r2SCAN+U gives NaFeW2O8 (space group P2/c) a bulk modulus K of 100 GPa. DFT (r2SCAN) predicts that Ti₁₀Ga₆C (space group P-31m) has a bulk modulus K of 131 GPa. DFT (r2SCAN) predicts that ScZr₂In (space group I4/mmm) has a bulk modulus K of 87 GPa. DFT (r2SCAN) gives chromium(III) nitride (space group Immm) a bulk modulus K of 267 GPa. In experiments on CrN (Pnma), the bulk modulus is 243 GPa (zero-pressure modulus from compression). DFT (r2SCAN) gives TlCr₄VS₈ (space group Cm) a bulk modulus K of 62 GPa. DFT (r2SCAN) gives MgGa₄Al₄ (space group I4/mmm) a bulk modulus K of 68 GPa. r2SCAN+U predicts that Ca₃Cr₂Ti₃O₁₂ (space group Ia-3d) has a bulk modulus K of 132 GPa. DFT (r2SCAN) predicts that LaMgRh₂Ga₂ (space group P-3m1) has a bulk modulus K of 101 GPa. DFT (r2SCAN) gives Ag₂AuZn (space group I4/mmm) a bulk modulus K of 115 GPa. DFT (r2SCAN) gives CsCuAlF₆ (space group Pnma) a bulk modulus K of 52 GPa. r2SCAN+rVV10 predicts that HgCdTe₂ (space group I-42d) has a bulk modulus K of 43 GPa. r2SCAN+rVV10 predicts that ZrTaTe₄ (space group P-3m1) has a bulk modulus K of 31 GPa. DFT (r2SCAN) gives LaNiRuB2 (space group I-4m2) a bulk modulus K of 133 GPa. DFT (r2SCAN) gives BaNi₃ (space group P6₃/mmc) a bulk modulus K of 81 GPa. DFT (r2SCAN) predicts that CaHf₄N₆ (space group Cmcm) has a bulk modulus K of 196 GPa. DFT (r2SCAN) gives BaSrIn₂ (space group Pmm2) a bulk modulus K of 24 GPa.